Simulation summary

Ta4OsSiB2 in I4/mcm, no. 140
functional: GGA-PBE
total magnetic moment per atom: 0.0 μB per atom

BeB5P3 in P3m1, no. 156
functional: GGA-PBE
total magnetic moment per atom: 0.0 μB per atom

RbBaAuC4 in R3m, no. 160
functional: r²SCAN
V/N: 30 Å³/atom

Ta2RhIrSn2 in F-43m, no. 216
functional: r²SCAN
density ρ: 12.62 g/cm^3
energy relative to competing phases: -1 meV/atom
E_coh per atom: 6.36 eV atom⁻¹

iron vanadate (FeVO4) in Cmcm, no. 63
functional: r2SCAN+U
shear modulus: 57 GPa
Young's modulus (Y): 143 GPa

Ba2InO3F in P4/nmm, no. 129
functional: r2SCAN+rVV10
shear modulus: 39 GPa
Young's modulus (Y): 102 GPa

SnGe5As4 in C2/m
functional: r²SCAN
V/N: 28 Å³/atom

Na3Au2O4F in C2/m, no. 12
functional: DD-r2SCANH with spin-orbit coupling
minimum direct energy gap less the fundamental gap with the dielectric-dependent hybrid DD-r²SCANH: 0.32 eV

KBiO2 in I4/mcm
functional: HSE
theoretical energy gap: 2.2 eV

Li2Cu3Mn5Te10 in P2, no. 3
functional: r2SCAN+rVV10
total magnetic moment per atom: 1.0 μB per atom

U3Ir3Sb4 in I-43d
functional: GGA-PBE
maximum local magnetic moment: 1.62 Bohr magnetons
magnetization: 0.07 T
absolute value of the spin polarization at EF: 28 %
FM stabilisation energy against the most favourable competing order: -9 meV per magnetic atom

CeCu2Ge2 in I4/mmm, no. 139
functional: GGA-PBE
bulk modulus B: 96 GPa

Ni4Si7B2 in P-42m, no. 111
functional: GGA-PBE
ΔEf: -0.1 eV atom⁻¹

Tc2FeBe3 in P6_3/mmc, no. 194
functional: r²SCAN
ΔEf: -0.3 eV atom⁻¹

alpha-LiAlO2 in R-3m
functional: r2SCAN+rVV10
density ρ: 3.45 g/cm^3
E_coh per atom: 5.78 eV atom⁻¹
measured: density = 3.401 g/cm³ (α)

trirutile LiV2F6
functional: r2SCAN+rVV10
ΔEf: -3.3 eV atom⁻¹

LaAuO2F2 in C2/c, no. 15
functional: r²SCAN
ΔEf: -2.3 eV atom⁻¹

PrHBr2 in P6_3/mmc, no. 194
functional: GGA-PBE
remark: 4f moments left out
total magnetic moment per atom: 0.0 μB per atom

Mn2SiO6 in P4_2/mnm, no. 136
functional: r²SCAN
total magnetic moment per atom: 0.0 μB per atom

AuBi2I in R-3m, no. 166, ISPIN = 1
functional: r²SCAN
theoretical energy gap: 0.0 eV

K3ErO3 in C2/m
functional: HSE
remark: 4f levels left out
theoretical direct band gap: 3.70 eV

Mg2VCl6 in P-31m, no. 162
functional: r2SCAN+U+rVV10
total magnetic moment per atom: 0.0 μB per atom

Rb2Mn3Se4 in Cm, no. 8
functional: r²SCAN
density ρ: 4.38 g/cm^3
energy relative to competing phases: 32 meV/atom
E_coh per atom: 3.54 eV atom⁻¹

WMoTe4 in P-6m2, no. 187
functional: r2SCAN+rVV10
V/N: 26 Å³/atom

Ba2IrH5 in P4/nmm, no. 129
functional: r²SCAN
total magnetic moment per atom: 0.0 μB per atom

(POCl3)(Cl2) in P1
functional: r2SCAN+D4
total magnetic moment per atom: 0.0 μB per atom

MnPt2Be in I4/mmm
functional: r²SCAN
total magnetic moment per atom: 0.0 μB per atom

lithium platinate (Li2PtO3) in C2/m, no. 12
functional: r2SCANh
theoretical direct band gap: 3.46 eV
density ρ: 7.75 g/cm^3
energy relative to competing phases: -79 meV/atom
measured: band gap = 2.3 eV (UV-visible reflectance)

gold(I,III) chloride (AuCl2) in C2/c, no. 15, ISPIN = 1
functional: r2SCAN+D4
density ρ: 5.38 g/cm^3
measured: AuCl2 (phase not stated): density = 5.1 g/cm³ (288 to 298 K)

Rb2AgO2 in Immm, no. 71
functional: r²SCAN
ΔEf: -0.9 eV atom⁻¹

Zr6FeSb2 in P-62m, no spin
functional: r²SCAN
ΔEf: -0.5 eV atom⁻¹

manganese tungstate (MnWO4) in I4_1md, no. 109
functional: PBE+U
V/N: 12 Å³/atom
measured: MnWO4 (P2/c): volume = 11.58 Å³/atom (diffraction)